| Formula | Symmetry | Case | Theory | Result | experimental value |
|---|---|---|---|---|---|
| SiGe | P-6m2, no. 187 | +3.6% biaxial strain in the (0001) plane, other dimensions held | Tersoff (force field) | elastic strain energy 34.61 meV atom⁻¹; mean in-plane stress σ∥ (positive = tensile) 6.690 GPa | - |
| tetragonal TlInSe2 | I4/mcm | - | PET-OMAD-S (machine-learned potential) | cell volume per atom 27 Å3/atom | volume 27.90 Å³/atom (diffraction) |
| yttrium phosphide | Fm-3m, no. 225 | - | PBEsol | cell volume per atom 22 Å3/atom | volume 22.57 Å³/atom (diffraction) |
| antifluorite sodium telluride | - | - | r2SCAN | calculated band gap 2.7 eV | - |